DFT results

Within BEEF-vdW, rhombohedral Ba5Ca3Nb9O27 (R3) (compare: mixture) is found to have a formation energy in BEEF-vdW of -2.841 eV per atom, a spread of the formation energy over BEEF-vdW's ensemble of 0.298 eV per atom, a spread of the energy above the mixture of its competing phases of 13 meV per atom and a share of the ensemble in which it lies below the mixture of its competing phases of 0.0 %. tetragonal KNaB10C2 (I4/m) was studied in r2SCAN meta-GGA, where its electronic permittivity equals 5.67, its lowest optical vibration at Γ equals 134 cm⁻¹ and its highest vibration at Γ, with the longitudinal shift equals 1296 cm⁻¹. Within Boltzmann transport with scattering in proportion to the density of states (r2SCAN's bands fitted to HSE06's, with spin-orbit coupling), K2NaCu3As2 (R-3m) (temperature: 600, bands: hse06, doping: 20) is found to have a Seebeck coefficient with 10²⁰ electrons per cm³ at 600 K, with scattering in proportion to the density of states of -151 μV/K and a Seebeck coefficient with 10²⁰ holes per cm³ at 600 K, with scattering in proportion to the density of states of 351 μV/K. Within r2SCAN meta-GGA, trigonal HfBCl (P-3m1) is found to have a resistivity at 300 K of a square wire 8 nm wide in r2SCAN of 36.4 μΩ cm. YBi2O3Cl3 (C2/m) was studied in DD-RSH-CAM with spin-orbit coupling, where its calculated excess of the least direct gap over the band gap by DD-RSH-CAM equals 0.42 eV. Within GGA-PBEsol, D023 HfAl3 is found to have a magnetic moment of 0.00 μB/atom. Within HSE06 hybrid DFT, tetragonal Sr2GeO4 (I4/mmm) is found to have a volume of 12.9 Å³/atom. Within r2SCAN meta-GGA, fluorite-type ScH2 is found to have a volume of 9.0 Å³/atom. When it is measured, the volume is 9.12 Å³/atom (diffraction). Within vdW-DF3-opt2, orthorhombic K2NaBP2 (Ibam) is found to have a magnetic moment of 0.00 μB/atom. Within r2SCAN meta-GGA, hexagonal LaGaAl (P-6m2) is found to have a phonon-limited resistivity at 300 K along the best direction in r2SCAN of 35.95 μΩ cm, a ratio of the highest to the lowest resistivity by direction in r2SCAN of 1.81, a phonon-limited resistivity at 77 K by Ziman's formula in r2SCAN of 7.72 μΩ cm, a rise of the phonon-limited resistivity with temperature at 300 K in r2SCAN of 0.35 % per K, a Drude lifetime of the electrons at 300 K in r2SCAN of 8.1 fs and a plasma energy in r2SCAN of 3.78 eV. Within r2SCAN+rVV10, orthorhombic SrCaInN (Cmcm) is found to have a share of sunlight that a flat surface absorbs of 56 %, a plasmonic quality −ε1/ε2 at 1064 nm of 0.02, a reflectance at 1064 nm of 48 %, a transmittance of daylight through a film 10 nm thick of 38 %, a contrast of the reflectance between polarisations at 1064 nm of 66 points and a ratio of the second-greatest to the greatest of the three principal plasma energies of 0.81. monoclinic CsLa(SO4)2 (P2_1/c) was studied in r2SCAN meta-GGA (remark: without LO-TO splitting), where its highest zone-center phonon equals 1201 cm-1. SeO2 (Pmc21) was studied in HSE06 hybrid DFT, where its calculated band gap equals 5.15 eV. Within the Wannier-Mott model (on r2SCAN's masses and permittivity), trigonal CsCu3O2 (P-3m1) is found to have a radius of the exciton by the Wannier-Mott model of 2.8 Å and a binding energy of the exciton by the Wannier-Mott model of 0.649 eV. orthorhombic TaOsSb (Pnma) was studied in r2SCAN meta-GGA, where its density equals 14.94 g/cm³, its energy above competing phases equals 553 meV/atom, its cohesive energy equals 5.94 eV/atom and its states at Fermi level equals 0.30 per eV per atom. Within DD-r2SCANH with spin-orbit coupling, orthorhombic CsB3O5 (P2_12_12_1) is found to have a calculated band gap of 9.67 eV. When it is measured, the optical gap is 7.42 eV (absorption edge). Within time-dependent LDA, orthorhombic V2BC (Cmcm) is found to have a main peak of electron energy loss by TDDFT of 25.3 eV. rhombohedral InSbSe2 (R-3m) was studied in r2SCAN meta-GGA, where its magnetic moment equals 0.00 μB/atom. SrSb (P63/mmc) (gap: own, wavelength: 589, thickness: 500) was studied in r2SCAN meta-GGA, where its calculated height of the onset of absorption above the band gap equals 0.35 eV, its calculated Kane energy of the transition across the least direct gap equals 1.19 eV, its spread of the onset of absorption between polarisations equals 0.40 eV, its absorption coefficient at 589 nm equals 30.01 per μm, its limiting solar efficiency of a film 500 nm thick equals 0.7 % and its refractive index at 589 nm equals 2.65. Within r2SCAN+rVV10, rhombohedral RbIBr2 (R-3m) is found to have a volume of 36.2 Å³/atom. Within GGA-PBEsol, Ba2NiIrI (P-6m2) is found to have a resistivity at 300 K of 101.8 μΩ cm. Within GGA-PBEsol, AlB2-type LuB2 is found to have a phonon-limited resistivity at 300 K along the best direction of 9.01 μΩ cm, a ratio of the highest to the lowest resistivity by direction of 1.13, a phonon-limited resistivity at 77 K by Ziman's formula of 0.78 μΩ cm, a rise of the phonon-limited resistivity with temperature at 300 K of 0.50 % per K, a Drude lifetime of the electrons at 300 K of 15.0 fs and a plasma energy in PBEsol of 5.91 eV. Ba2TbSbO6 (Fm-3m) was studied in r2SCAN meta-GGA (remark: 4f moments left out), where its magnetic moment equals 0.00 μB/atom. hexagonal ScHfBTe (P6_3mc) was studied in r2SCAN meta-GGA, where its magnetic moment equals 0.00 μB/atom.